- tin germanide (Sn4Ge3) (C2/m), (001) surface plane, 18.5 Å thick layer: PBE E_vac − EF 4.15 eV
- intermetallic FeCo2Ni2 (I4/mmm): PET-OMat-S (machine-learned potential) shear modulus (VRH average) 65.78 GPa, Hill-averaged Young's modulus 175.6 GPa, C11 322.5 GPa, C12 75.64 GPa, C13 138.2 GPa, C33 245.5 GPa
- intermetallic CaGa2 (P63/mmc): PBEsol formation energy from the elements -0.56 eV per atom [observed: formation enthalpy -116 kJ/mol (give or take 0.05, at 298 K, by liquid-gallium solution calorimetry)]
- ε-FeSi-type NiSi, (001) surface plane, 8.9 Å thick layer: PBEsol specific surface energy 1.09 J/m^2